First-principles data

cubic ZnGa2Se4 (Fd-3m)
functional: HSE06
density: 5.627 g/cm³
mean distance to the nearest neighbour: 2.513 Å
lattice constant a: 10.71 Å
mean distance from the Se site to its 4 nearest neighbours: 2.561 Å
measured: ZnGa2Se4 (defect chalcopyrite (uncertain)): density = 5.21 g/cm³

OCl2 (I41/amd), at 0.5 GPa
functional: HSEsol
computed band gap: 3.01 eV

rhombohedral Ba2SrTa2O8 (R-3m)
functional: PET-OMat-S+D3(BJ) (machine-learned potential)
remark: without LO-TO splitting
top optical phonon: 879 cm-1

tetragonal Ru2CoNiAl4 (P4mm)
functional: PBEsol
volume: 12.4 Å³/atom

LaMnOTe2 (C2/m)
functional: PBEsol
volume: 21.9 Å³/atom

tetragonal MgCdHg2Se4 (I-42m), biaxial ε_∥ = +1%, (110) plane
functional: r2SCAN
energy relative to the unstrained cell: 1.264 meV/atom
mean in-plane stress, positive in tension: 0.755 GPa

CoNi2Pd3 (R32)
functional: HSE06
density of states within about 0.2 eV of the Fermi level: 0.460 states/eV per atom
spin polarisation near the Fermi level: -48.98 %
largest spin moment on one atom: 2.525 μB

hexagonal NpI3 (P63/m)
functional: MS0
largest spin moment on one atom: 3.982 μB

triclinic CsRb3Cd4O2S4 (P1)
functional: PBEsol
energy of formation: -1.02 eV/atom

CdSnBr6 (R-3)
functional: LAK
onset of strong absorption (10 per μm): 2.486 eV
reflectance at 589 nm: 17.67 %
refractive index at 589 nm: 2.433
extinction coefficient at 589 nm: 0.186
refractive index at 193 nm: 2.188
extinction coefficient at 193 nm: 0.899

beta-O (R-3m)
functional: r2SCAN
computed band gap: 2.77 eV

Cr2GaC MAX phase
functional: optPBE-vdW
density of states within about 0.2 eV of the Fermi level: 0.901 states/eV per atom

RhCo7 (Fm-3m)
functional: MACE-MPA-0 (machine-learned potential)
volume: 11.5 Å³/atom

alpha-N (Pa-3), started as P213
functional: evGW@r2SCAN
computed band gap: 15.23 eV
measured: N2 (Pa-3): optical gap = 8.5 eV (film, 6 K, VUV absorption)

PbRuO3 (P21/m), at 4 GPa
functional: mTASK
hole mass (harmonic mean over directions): 0.645 m_e

MgCu2O3 (Pmmn), -0.5% uniaxial strain along [100]
functional: optPBE-vdW
volume: 10.4 Å³/atom
measured: unstrained MgCu2O3 (Pmmn): volume = 9.94 Å³/atom (diffraction)